DFT results

| formula | space group | case | theory | remark | result | measured |
|---|---|---|---|---|---|---|
| Ti3Mo3Al2C4 | P3m1 | at 7.5 GPa | PBEsol | - | atomic volume 11.7 Å³/atom | - |
| BiCuAg2 | P3m1 | at 2.5 GPa | PBEsol | doubtful: the k-mesh, or the interpolation on it, may be too coarse | mean density of states in a window of roughly ±0.2 eV centred on EF 0.335 states/eV per atom; average Fermi velocity 8.979 10⁵ m/s | - |
| AlB3N2P2 | Pmm2 | - | HSE06 | - | calculated lowest direct bandgap 1.885 eV | - |
| Ba3B2As4 | P212121 | - | PBE | - | me* 0.65 m0 | - |
| Al2B4N5P | P3m1 | at 6 GPa | r2SCAN+D3(BJ) | - | (V − V0)/V0 -14.10 % | - |
| zinc-blende FeN | F-43m | - | r2SCAN | without LO-TO splitting | highest Γ-point phonon frequency 659 cm⁻¹ | - |
| ordered Hf0.4Zr0.6S2 | I4/mmm | - | TPSS | - | calculated energy band gap 0.00 eV | - |
| AuCu3-type Bi3La | - | - | PBE | - | B0 52 GPa | - |
| InBPSb | R3m | - | PBE | without LO-TO splitting | highest Γ-point phonon frequency 665 cm⁻¹ | - |
| ordered W0.5Mo0.5S2 | P-6m2 | -2% [1-100] uniaxial strain | PBE0@PBE | - | calculated lowest direct bandgap 3.026 eV | unstrained W0.5Mo0.5S2 (alloy, 2H, P63/mmc): smallest direct gap 1.94 eV (80 K, reflectance spectroscopy) |
| GeSSe | P3m1 | - | PBE+D3(BJ) | - | enthalpy of formation -0.24 eV/atom | - |
| wurtzite AlSb | - | (10-10) plane strained biaxially by -2.25% | PBEsol | - | E_strained − E_unstrained 10.36 meV per atom; avg. in-plane stress (+ = tension) -2.534 GPa | - |
| Pt2TiS2Se4 | - | two-dimensional crystal, +2% uniaxial strain along the shortest lattice vector | r2SCAN | - | unit cell dimension a 3.678 Å; lattice parameter b 18.17 Å; avg. NN distance rNN 2.445 Å; thickness between the outermost atoms 3.106 Å; shortest bond length from Se to its first coordination sphere 2.471 Å; d_max from Se to its first coordination shell 2.649 Å | - |
| ordered BiTe0.5Se0.5 | P3m1 | +1.5% uniaxial deformation along [11-20], cell otherwise fixed | LDA | - | calculated energy band gap 0.00 eV | - |
| GaInO3 | R32 | - | PBEsol | doubtful | hole effective mass (harmonic mean over directions) 2.056 m0 | - |
| LiNbO2 | P63/mmc | -0.5% biaxial strain in the (11-20) plane | GLLB-SC | - | calculated energy band gap 2.35 eV | - |